Computed values

r2SCAN+D3(BJ) gives ordered Hf0.5Ti0.5NbO4(100) surface (Cmm2, No. 35) (10.1 Å film) (remark: doubtful: it includes the strain energy of another functional's geometry) a surface formation energy of 1.03 J/m2.

HISS gives the (11-20) surface of InGa3P3As (R3m) (4.0 Å film) a computed E_gap of 2.72 eV.

When MgZn2O3 (alloy, P63mc) is measured, the band gap is 3.99 eV (film, optical transmission). HSE12 gives MgZn2O3(11-20) surface (P-3m1, No. 164) (9.0 Å film) a computed E_g^dir of 2.796 eV.

PBEsol gives BaZrNb2O8 (P-3m1) an elastic stiffness c33 of 94.68 GPa, an elastic stiffness c44 of 16.01 GPa, a polycrystalline Poisson's ratio ν (Hill average) of 0.353, a polycrystalline P-wave velocity of 4.710 km s⁻¹, an isotropic aggregate V_S of 2.243 km s⁻¹ and a Debye temperature (elastic) of 287.1 K.